First-principles data

MoPd₇ (I4/mmm) (-2.25% biaxial strain in the (100) plane, other dimensions held) was studied in MEAM (force field), where its strain energy per atom equals 22.45 meV/atom and its mean in-plane normal stress in the tension-positive convention equals -11.58 GPa. Experiment gives unstrained PbS (Fm-3m) a volume of 26.06 Å³/atom (250 K, diffraction). Within r2SCAN, galena (PbS) (Fm-3m) (+1% biaxial strain in the (110) plane) is found to have a cell volume per atom of 27.0 Å^3/atom.